First-principles data

With HSE06@PBE, we obtain for MgZnO2 (magnesium zinc oxide) in P4/mmm ((001) plane strained biaxially by +2.4%, remaining dimensions unchanged) a calculated band gap of 3.1 eV. In experiments on Mg0.5Zn0.5O (alloy), the band gap is 4.5 eV (film).
Calculations on β-NaN3 (+1% [0001] uniaxial strain) with DFT-r2SCAN yield a volume of 14 Å³ per atom.
Calculations on intermetallic NbMo2 in P-3m1 with DFT-PBEsol yield a resistivity times mean free path, ρλ (mean over directions) of 6.810 10⁻¹⁶ Ω m², a resistivity times mean free path, ρλ (in the basal plane) of 7.005 10⁻¹⁶ Ω m², a resistivity times mean free path, ρλ (along c) of 6.452 10⁻¹⁶ Ω m², a Poisson's ratio (Hill average) of 0.316, a longitudinal speed of sound in a polycrystal of 6.249 km/s and a transverse speed of sound in a polycrystal of 3.243 km/s.
Calculations on HfZr2NbN4 (hafnium zirconium niobium nitride) in P-6m2 with DFT-PBEsol yield an elastic constant C33 of 552.4 GPa, an elastic constant C44 of 132.6 GPa, a Poisson's ratio (Hill average) of 0.261, a longitudinal speed of sound in a polycrystal of 7.316 km/s, a transverse speed of sound in a polycrystal of 4.162 km/s and an elastic Debye temperature of 613.4 K.
Calculations on ScAlP2 (scandium aluminum phosphide) in P3m1 with DFT (LDA) yield a bulk modulus of 76 GPa.
With DFT (LDA), we obtain for alpha-LiAlO2 in R-3m a calculated band gap of 6.4 eV.
Calculations on Na3Li in Fm-3m with DFT-PBE yield a volume of 32 Å³ per atom.
Calculations on MgZn2S3 (magnesium zinc sulfide) in I-4m2 with DFT-PBEsol yield a volume of 20 Å³ per atom.
Calculations on AlB2-type ZrB2 in P6/mmm with PET-OMAD-S (machine-learned potential) yield a shear modulus (Hill average) of 201.2 GPa, a Young's modulus (Hill average) of 463.1 GPa, an elastic constant C11 of 512.5 GPa, an elastic constant C12 of 48.81 GPa, an elastic constant C13 of 129.3 GPa and an elastic constant C33 of 356.6 GPa. Experiment gives it a shear modulus of 220 GPa (ceramic, >95% dense), a Young's modulus of 500 GPa (298 K, common value for TiB2, ZrB2 and HfB2), a C11 of 567.8 GPa (single crystal, 300 K), a C12 of 56.9 GPa (single crystal, 300 K), a C13 of 121 GPa (hexagonal) and a C33 of 436 GPa (hexagonal).
With GW (G0W0 from PBE), we obtain for lithium niobite (LiNbO2) (+1.5% biaxial strain parallel to (0001)) a calculated smallest direct gap of 2.326 eV.
With HSEsol, we obtain for Br3 Cl1 Cu4 in P-43m a calculated band gap of 2.1 eV.
Calculations on B2 P1 Sb1 in R3m (+3% [0001] uniaxial strain) with PBE+D3 yield a volume of 15 Å³ per atom.
With DFT (LDA), we obtain for rock-salt BaS in Fm-3m (at 1.5 GPa) a birefringence (extraordinary less ordinary index) of 0.000.
Calculations on L12 Ag3Au with DFT-PBE yield a formation energy of 0.0 eV per atom.
Calculations on InScN2 (indium scandium nitride) in P-4m2 with PET-OMAD-S (machine-learned potential) yield a volume of 15 Å³ per atom.
Calculations on Al2 As1 Ga1 Sb2 in I-4m2 with PET-MAD-S 1.6 (machine-learned potential) yield a shear modulus (Hill average) of 32.24 GPa, a Young's modulus (Hill average) of 81.03 GPa, an elastic constant C11 of 102.8 GPa, an elastic constant C12 of 21.66 GPa, an elastic constant C13 of 41.51 GPa and an elastic constant C33 of 84.29 GPa.
Calculations on CuScO2 (copper scandium oxide) in R-3m with DFT-PBEsol (remark: doubtful: the cell is unstable against strain in DFT) yield an elastic constant C11 of 294.8 GPa, an elastic constant C12 of 152.2 GPa, an elastic constant C13 of 104.1 GPa, an elastic constant C33 of 162.2 GPa and an elastic constant C44 of -61.17 GPa.
With DFT-PBEsol, we obtain for ZrPtGe in F-43m (at 6 GPa) a lowest optical phonon at the zone centre (negative if imaginary) of 190.2 cm⁻¹, a mean lattice thermal conductivity at 300 K of 19.76 W/(m K) and a mean lattice thermal conductivity at 300 K with a single isotope of each element of 20.57 W/(m K).
Calculations on LaIr3B2 (lanthanum iridium boride) in P6/mmm with PET-MAD-S 1.6 (machine-learned potential) yield a formation energy of -0.7 eV per atom.
Calculations on TiBr2 (titanium bromide) in Fm-3m with HSE06+D3(BJ) yield a calculated band gap of 3.0 eV.
Calculations on HgZnS2 in P3m1 with Stillinger-Weber (force field) yield a volume of 22 Å³ per atom.
Calculations on CaO (calcium oxide) (at 12 GPa) with DFT (LDA) (remark: without LO-TO splitting) yield a highest zone-center phonon frequency of 349 cm⁻¹. When CaO (Fm-3m) at ambient pressure is measured, the highest zone-centre phonon is 295 cm⁻¹ (infrared dielectric response).
Calculations on Ge2 Pb1 Si1 in P-4m2 with DFT-PBEsol yield an elastic constant C33 of 85.44 GPa, an elastic constant C44 of 37.67 GPa, a Poisson's ratio (Hill average) of 0.271, a longitudinal speed of sound in a polycrystal of 3.975 km/s, a transverse speed of sound in a polycrystal of 2.229 km/s and an elastic Debye temperature of 249.8 K.
Calculations on WVC2 (tungsten vanadium carbide) in P-3m1 with LDA+SOC yield a density of states within about 0.2 eV of the Fermi level of 0.652 states/eV per atom and a mean Fermi velocity of 3.312 10⁵ m/s.
Calculations on HgZnTe2 in P-4m2 with PET-OMAD-S (machine-learned potential) yield a shear modulus (Hill average) of 16.50 GPa, a Young's modulus (Hill average) of 44.07 GPa, an elastic constant C11 of 71.12 GPa, an elastic constant C12 of 24.22 GPa, an elastic constant C13 of 38.63 GPa and an elastic constant C33 of 57.31 GPa.
With DFT-PBEsol, we obtain for MgAl2O4 spinel in Fd-3m (-1.5% biaxial strain in the (001) plane) a lowest optical phonon at the zone centre (negative if imaginary) of 250.2 cm⁻¹, a mean lattice thermal conductivity at 300 K of 36.23 W/(m K), a lattice thermal conductivity across the c axis at 300 K of 36.50 W/(m K), a lattice thermal conductivity along the c axis at 300 K of 35.71 W/(m K) and a mean lattice thermal conductivity at 300 K with a single isotope of each element of 36.66 W/(m K). Experiment gives unstrained MgAl2O4 (spinel, Fd-3m) a thermal conductivity of 15.1 W/(m K) (ceramic) and a thermal conductivity of 0.15 W/(cm K) (single crystal, 298 K).
Calculations on rhombohedral perovskite KNbO3 with DFT-PBEsol (remark: without LO-TO splitting) yield a highest zone-center phonon frequency of 568 cm⁻¹. As measured, KNbO3 (R3m) has a highest zone-centre phonon of 600 cm⁻¹ (A1(TO) frequency).
Calculations on MoSiAs in P4/nmm with PET-OMAD-S (machine-learned potential) (remark: without LO-TO splitting) yield a highest zone-center phonon frequency of 445 cm⁻¹.
Calculations on NbTi2C3 in P-3m1 with DFT-PBEsol yield a formation energy of -0.9 eV per atom.
Calculations on InP (indium phosphide) with PET-OMAD-S (machine-learned potential) yield a mean lattice thermal conductivity at 300 K of 59.23 W/(m K) and a mean lattice thermal conductivity at 300 K with a single isotope of each element of 59.86 W/(m K). In experiments on InP (F-43m), the thermal conductivity is 70 W/(m K) (zincblende, 298 K).
With DFT-r2SCAN, we obtain for C1 N2 Nb2 V1 in P-6m2 (keeping the TaNb2CN2 lattice) a density of states within about 0.2 eV of the Fermi level of 0.466 states/eV per atom, a Drude plasma energy (mean over directions) of 3.571 eV, a Drude plasma energy (in the basal plane) of 4.247 eV, a resistivity times mean free path, ρλ (mean over directions) of 15.63 10⁻¹⁶ Ω m², a resistivity times mean free path, ρλ (in the basal plane) of 11.01 10⁻¹⁶ Ω m² and a resistivity times mean free path, ρλ (along c) of 96.81 10⁻¹⁶ Ω m².
With HSEsol, we obtain for C2 Si1 Ti1 in P-4m2 ((110) plane strained biaxially by -2.4%, remaining dimensions unchanged) (remark: doubtful: the step to a band edge, which was taken from another method's bands, may not hold here) a calculated band gap of 1.5 eV.